DFT results

LDA run on Cl2Pb, free-standing 2D crystal finished: ionization energy = 7.3 eV
PBEsol0 run on AlInO3 (P6_3/mmc), -1% [0001] uniaxial strain finished: theoretical energy band gap = 4.7 eV
GGA-PBE run on FeLi3N2 (Ibam), external pressure of 8 GPa finished: near-Fermi-level density of states (DOS, window half-width ≈ 0.4 eV) = 0.345 states/eV per atom, degree of spin polarisation around EF = -35.21 %, largest local magnetic moment (spin contribution) = 0.644 Bohr magnetons
vdW-DF-C09 run on BiO6Pb2Ta (Pmna) finished: formation energy = -1.9 eV atom⁻¹
r²SCAN run on NbVN2 (Pmm2), +1.6% biaxial strain in the (001) plane finished: near-Fermi-level density of states (DOS, window half-width ≈ 0.2 eV) = 0.098 states/eV per atom, ΔE vs. the undeformed cell = 11.45 meV atom⁻¹, average in-plane stress (σxx + σyy)/2 (tensile > 0) = 11.47 GPa
WC run on B2 CoFe (Pm-3m), -2% uniaxial strain along [110] finished: magnetic moment per atom = 2.2 Bohr magnetons per atom; vs lab value: unstrained CoFe (CsCl type (B2), Pm-3m): saturation moment per atom = 2.35 μB (atomically ordered)
PET-OMat-S (machine-learned potential) run on ordered In0.4Ga0.6P (R3m) finished: incompressibility = 67 GPa
GGA-PBE run on Pt4GeSi3 (Pm) finished: near-Fermi-level density of states (DOS, window half-width ≈ 0.2 eV) = 0.236 states/eV per atom
rSCAN run on Cd7S2Se6Sn (P4mm) (remark: doubtful: it includes the strain energy of another functional's geometry) finished: formation energy = -0.6 eV atom⁻¹
PET-OMat-S (machine-learned potential) run on reidite (SiZrO4) (I41/a), at 3 GPa finished: average volume per atom = 10 Å³ per atom; vs lab value: SiZrO4 (I41/a) at ambient pressure: volume = 10.09 Å³/atom (diffraction)
GGA-PBE run on As2F12LiNa (R-3m) finished: electron effective mass m* = 1.02 m_e
PET-OMat-S (machine-learned potential) run on CoNi2PtSi4 (Pm), under biaxial strain of -2% in the (010) plane finished: average volume per atom = 13 Å³ per atom
LDA run on Sn (Imma) finished: near-Fermi-level density of states (DOS, window half-width ≈ 0.4 eV) = 0.486 states/eV per atom
GGA-PBE run on I2NbSe, free-standing 2D crystal, +2.4% in-plane biaxial strain finished: ionization energy = 5.1 eV
MACE-MPA-0 (machine-learned potential) run on O7SiSnY2 (Cm) (remark: without LO-TO splitting) finished: maximum zone-center phonon frequency (no LO-TO splitting) = 915 cm^-1
SevenNet-l3i5 (machine-learned potential) run on AgAlCo (F-43m) (remark: not the ground state) finished: second-order elastic constant C11 = 111.9 GPa, second-order elastic constant C12 = 122.8 GPa, second-order elastic constant C44 = -25.23 GPa
MACE-MPA-0 (machine-learned potential) run on LaTlSSe (R3m) finished: lowest Γ-point phonon frequency excluding acoustic modes (imaginary reported as negative) = 37.12 cm^-1
GGA-PBE run on IrPt3Ge4 (Pm) finished: average volume per atom = 17 Å³ per atom
GGA-PBEsol run on InLiO2 (I4_1/amd), under biaxial strain of +1.2% in the (001) plane finished: electron effective mass m* = 0.30 m_e
GGA-PBE run on Co3Fe (Pm-3m) finished: Debye temperature from elastic wave velocities = 474.0 K
GW (G₀W₀@PBE) run on ordered PbS0.5Se0.5 (R-3m) finished: theoretical minimum direct energy gap = 0.636 eV; vs lab value: PbS0.5Se0.5 (alloy, Fm-3m): band gap = 0.33 eV (300 K)
r²SCAN run on BaSrPd4Sb4 (C2/m) finished: theoretical energy band gap = 0.0 eV
GGA-PBEsol run on Co4NiPd3 (Amm2), under biaxial strain of -3% in the (001) plane finished: unit-cell parameter a = 2.530 angstrom, b lattice parameter = 13.92 angstrom, c lattice constant = 5.363 angstrom, calculated density = 10.79 g/cm^3, ⟨dNN⟩ = 2.468 angstrom, distance from palladium to the closest atom in its first coordination shell = 2.460 angstrom
MACE-MPA-0 (machine-learned potential) run on CoFeNi (P3m1), under uniaxial strain of +2% in the [0001] direction, other dimensions fixed finished: ΔE vs. the undeformed cell = 4.157 meV atom⁻¹, uniaxial stress (tension positive) = 5.771 GPa
LDA (VWN) run on CoFeMn2 (P4/mmm), +2% [001] uniaxial strain finished: electronic density of states at the Fermi level N(EF) = 1.089 states/eV per atom, mean magnitude of the group velocity on the Fermi surface = 2.200 10⁵ m/s, degree of spin polarisation around EF = 72.17 %, largest local magnetic moment (spin contribution) = 2.108 Bohr magnetons
PET-MAD-S 1.6 (machine-learned potential) run on Se6TiW2 (R-3) (remark: doubtful: it includes the strain energy of another functional's geometry) finished: formation energy = -0.7 eV atom⁻¹
r²SCAN run on rosiaite (O6PbSb2), external pressure of 6 GPa finished: average volume per atom = 14 Å³ per atom; vs lab value: O6PbSb2 (P-31m) at ambient pressure: volume = 14.54 Å³/atom (diffraction)
HSE run on ordered In0.5Ga0.5S, free-standing 2D crystal (remark: doubtful) finished: ionization energy = 7.0 eV
r²SCAN run on Pb3Y5 (P6_3/mcm) finished: near-Fermi-level density of states (DOS, window half-width ≈ 0.4 eV) = 0.573 states/eV per atom
r2SCAN+rVV10 run on O9Pb3TiZr2 (Cmmm), external pressure of 12 GPa (remark: doubtful) finished: hole effective mass (harmonic mean over directions) = 0.458 m_e
PBE+D2 run on rocksalt GaN, under biaxial strain of -4.5% in the (001) plane finished: lowest Γ-point phonon frequency excluding acoustic modes (imaginary reported as negative) = -247.7 cm^-1
r²SCAN run on hexagonal Gd2O3 (P-3m1), under uniaxial strain of -4.5% in the [1-100] direction, other dimensions fixed (remark: without LO-TO splitting) finished: maximum zone-center phonon frequency (no LO-TO splitting) = 516 cm^-1; vs lab value: unstrained Gd2O3 (Ia-3): highest zone-centre phonon = 569 cm⁻¹ (powder, Raman)